Simulation summary

B2 ZnLu (Pm-3m) | DFT (r2SCAN) | volume 20.7 Å³ per atom [measured: volume 21.27 Å³/atom (diffraction)]
CdAuBa (P63/mmc) | DFT (r2SCAN) | density 8.10 g/cm³ | energy above competing phases 8 meV/atom | cohesive energy 2.79 eV/atom | states at Fermi level 0.70 per eV per atom
SnHgF8 (P-1) | optB86b-vdW | volume 14.4 Å³ per atom
Ni9ReTi2 (R-3m) | DFT (r2SCAN) | energy of formation -0.28 eV per atom
Nd4O9 (C2/m) | r²SCAN+rVV10 (remark: 4f moments left out) | net moment 0.00 μB per atom
ScZnLuTe4 (C2/m) | r²SCAN+rVV10 | energy of formation -1.15 eV per atom
HfTaAl3C4 (P-6m2) | DFT-PBE | bulk modulus 206 GPa
NaSH (P21/m) | G0W0@r²SCAN | theoretical excess of the least direct gap over the band gap by G0W0, before the exciton 0.00 eV
ZrYSb (I4/mmm) | DFT (r2SCAN) | density 6.57 g/cm³ | energy above competing phases 15 meV/atom | cohesive energy 5.06 eV/atom | states at Fermi level 0.92 per eV per atom
Ca2Rb2Cs3Cl9 (I4/mmm) | r²SCAN+rVV10 | net moment 0.00 μB per atom
NiRb2Br6 (P21/m) | r²SCAN+rVV10 | density 3.85 g/cm³ | energy above competing phases 36 meV/atom | cohesive energy 2.84 eV/atom
TiSiO4 (P3121) | hybrid DFT (HSE06) | theoretical least direct gap 6.17 eV
Sr3PbH2 (Cmcm) | r²SCANh | theoretical least direct gap 0.74 eV | density 4.75 g/cm³ | energy above competing phases -2 meV/atom
BiHSe2O6 (Cmc21) | r²SCAN+D4 | density 4.61 g/cm³ | energy above competing phases 46 meV/atom
COS (R3m) | DFT (r2SCAN) | density 1.47 g/cm³ | energy above competing phases 145 meV/atom | cohesive energy 5.01 eV/atom
MoTi3B2 (Amm2) | DFT (r2SCAN) | energy of formation -0.57 eV per atom
cubic spinel Fe2CoO4 | r²SCAN+rVV10 | theoretical band gap 0.00 eV
NpAu2Si2 (I4/mmm) | DFT (r2SCAN) | density 12.12 g/cm³ | energy above competing phases -71 meV/atom | cohesive energy 4.63 eV/atom | states at Fermi level 0.26 per eV per atom
NbFeSrBaO6 (F-43m) | DFT (r2SCAN) | energy of formation -2.85 eV per atom
LuSBr (Pmmn) | DFT (r2SCAN) | theoretical least direct gap 3.25 eV
Ni3TeO6 (Pc) | DFT (r2SCAN) | largest atomic moment 1.63 μB | magnetisation 0.23 T | lead of parallel spins over the best other order -11 meV per magnetic atom [measured: Ni3TeO6 (R3): ordered moment 2.03 μB (for Ni, neutron powder diffraction)]
Ta5Sr3O15 (P4/mmm), compare: mixture | DFT-PBE | volume in PBE 13.92 Å³ per atom | formation energy in PBE -2.983 eV per atom
CsNa3Th2F12 (R3) | DFT (r2SCAN) | energy of formation -3.82 eV per atom
La2Pt2InH5 (P4/mbm) | DFT (r2SCAN) | volume 14.4 Å³ per atom